{"compound": "B33 ZrNi", "space_group": "Cmcm", "method": "DFT-PBEsol", "V/N [A^3/atom]": 16.2, "lab value": "volume = 16.65 Å³/atom (diffraction)"}
{"compound": "tetragonal Ga2NAs", "space_group": "P-4m2", "method": "DFT-PBEsol", "arithmetic mean of the Voigt and Reuss shear moduli [GPa]": 48.47, "isotropic Young's modulus in the Voigt–Reuss–Hill (VRH) scheme [GPa]": 126.0, "elastic stiffness c11 [GPa]": 158.0, "elastic stiffness c12 [GPa]": 78.77, "elastic stiffness c13 [GPa]": 81.61, "elastic stiffness c33 [GPa]": 146.2}
{"compound": "hexagonal ReB2", "space_group": "P63/mmc", "method": "DFT-PBEsol", "heat of formation [eV atom⁻¹]": -0.45}
{"compound": "trigonal YAlN2", "space_group": "P3m1", "system": "(0001)-plane biaxial strain: -1%", "method": "PBEsol on HSE06 bands + SOC", "electron mobility averaged over all directions at 300 K [cm2/V·s]": 364.7, "electron mobility (strain-plane average, 300 K) [cm2/V·s]": 398.9, "electron drift mobility at 300 K, perpendicular to the strain plane [cm2/V·s]": 296.1, "Tr(μ_h)/3 at T = 300 K [cm2/V·s]": 14.19, "hole mobility at 300 K averaged over directions in the strained plane [cm2/V·s]": 16.80, "hole mobility μ_⊥ at 300 K (perpendicular to the strain plane) [cm2/V·s]": 8.969}